Computed values

| crystal | symmetry | case | method | remark | result | expt. |
|---|---|---|---|---|---|---|
| SrFe2TiO6 | No. 146 | - | HSE06 hybrid DFT | - | calculated minimum direct band gap 3.255 eV; largest on-site spin moment 4.109 μ_B | - |
| rock salt sodium fluoride | - | uniaxial [110] strain of -1% | GW (G₀W₀@PBE) | - | calculated minimum direct band gap 10.38 eV | unstrained NaF (Fm-3m): band gap 11.5 eV (approximate) |
| ScSbSe2Te | - | 2D form | HSEsol | - | calculated minimum direct band gap 1.742 eV | - |
| ordered Al0.75Ga0.25Sb | No. 215 | under biaxial strain of +1% in the (001) plane | PBE+D3(BJ) | - | calculated minimum direct band gap 0.638 eV | - |
| GeSi11 | No. 156 | in the SnSi11 lattice | rVV10 | - | calculated minimum direct band gap 1.249 eV | - |
| InP (indium phosphide) | - | uniaxial [111] strain of -2% | r2SCAN+rVV10 | - | calculated minimum direct band gap 1.021 eV | unstrained InP (zincblende, F-43m): band gap 1.34 eV (300 K, direct) |
| 4H-gallium selenide | - | - | HSE06@PBE | - | calculated minimum direct band gap 1.514 eV | GaSe (P63mc): band gap 3.0 eV (film, 2 layers, 77 K, scanning tunnelling spectroscopy) |
| wurtzite GaN | P63mc | +2.4% biaxial strain in the (0001) plane | HSE06@PBE | - | calculated minimum direct band gap 2.571 eV | unstrained GaN (wurtzite, P63mc): band gap 3.44 eV (300 K) |
| TiO2 (titanium dioxide) | No. 227 | under biaxial strain of -2.4% in the (001) plane | GGA-PBEsol | - | calculated minimum direct band gap 3.275 eV | unstrained TiO2 (anatase, I41/amd): smallest direct gap 3.5 eV |
| 2H-ScCuO2 | P63/mmc | at 3 GPa | HSE06 hybrid DFT | - | calculated minimum direct band gap 3.881 eV | ScCuO2 (3-layer polytype, R-3m) at ambient pressure: optical gap 3.88 eV (powder, UV-vis absorption spectra) |
| zinc-blende AlAs | F-43m | -1.6% biaxial strain in the (110) plane | r2SCAN meta-GGA | - | calculated minimum direct band gap 2.701 eV | unstrained AlAs (zincblende, F-43m): smallest direct gap 3.03 eV (300 K, excitonic gap, high impurity content, photoluminescence) |
| InSb3Se2Te4 | No. 8 | - | HSE06 hybrid DFT | doubtful: the step to a band edge, which was taken from another method's bands, may not hold here | calculated minimum direct band gap 0.420 eV | - |
| ZrGeO4 (zirconium germanate) | No. 18 | - | LAK | - | calculated minimum direct band gap 3.704 eV | - |
| MoCl6 | No. 229 | - | r2SCAN+rVV10 | - | calculated minimum direct band gap 1.668 eV | - |
| defect chalcopyrite mercury thiogallate | - | - | HSE06@PBE | - | calculated minimum direct band gap 2.625 eV | smallest direct gap 2.84 eV |
| ZrTiN2O | No. 9 | - | r2SCAN meta-GGA | - | calculated minimum direct band gap 2.148 eV | - |
| rock salt lead telluride | No. 225 | +2.4% equibiaxial strain in (111), other strain components zero | GGA-PBE | - | calculated minimum direct band gap 0.750 eV | unstrained PbTe (rocksalt, Fm-3m): smallest direct gap 0.32 eV (300 K) |
| ordered Na0.5Li0.5Ta0.5Nb0.5S3 | No. 146 | - | PBE0@PBE | - | calculated minimum direct band gap 2.559 eV | - |
| InCu7O4 | C2/m | +0.5% uniaxial strain along [001] | r2SCAN meta-GGA | - | calculated minimum direct band gap 0.791 eV | - |
| ordered PbZr0.5Ti0.5O3 | No. 123 | pressurized to 6 GPa | DFT-LDA | - | calculated minimum direct band gap 1.533 eV | - |
| Sc2YInN4 | No. 25 | - | GW (G₀W₀@PBE) | - | calculated minimum direct band gap 1.470 eV | - |
| ordered Ge0.75Si0.25 | No. 12 | under biaxial strain of +0.8% in the (100) plane | GW (G₀W₀@PBE) | - | calculated minimum direct band gap 0.938 eV | - |
| GeTiO4 | No. 65 | - | GW (G₀W₀@LDA) | - | calculated minimum direct band gap 2.915 eV | - |
| AuCuO4Br2 | - | sheet | r2SCAN meta-GGA | - | calculated minimum direct band gap 0.867 eV | - |
| AgCuCl2 | No. 156 | pressurized to 2 GPa | PBEsol+SOC | - | calculated minimum direct band gap 0.222 eV | - |
| ordered SnS0.5Se0.5 | No. 31 | - | DFT-LDA | - | calculated minimum direct band gap 0.754 eV | - |
| HfSnO4 | No. 65 | uniaxial [100] strain of +1.2% | HSE06@PBE | - | calculated minimum direct band gap 4.094 eV | - |
| anatase-type zirconia | No. 141 | - | GGA-PBE | - | calculated minimum direct band gap 4.121 eV | ZrO2 (monoclinic, P21/c): smallest direct gap 5.3 eV (electron energy loss spectroscopy) |
| PbSnTe2 | R-3m | - | B3PW91 | - | calculated minimum direct band gap 0.878 eV | - |
| M-yttrium niobate | - | - | HSE06@PBE | - | calculated minimum direct band gap 5.766 eV | band gap 4.55 eV (monoclinic fergusonite, powder, UV-vis diffuse reflectance) |
| layered perovskite cesium antimony bromide | - | +2% strain along the [1-100] axis, no transverse cell relaxation | HSE06 hybrid DFT | - | calculated minimum direct band gap 2.623 eV | unstrained Cs3Sb2Br9 (trigonal, P-3m1): optical gap 2.3 eV |
| ordered Ga0.5Al1.5O3 | No. 6 | - | GGA-PBEsol | - | calculated minimum direct band gap 2.862 eV | Ga0.5Al1.5O3 (alloy, R-3c): band gap 7.88 eV (film, XPS energy-loss onset) |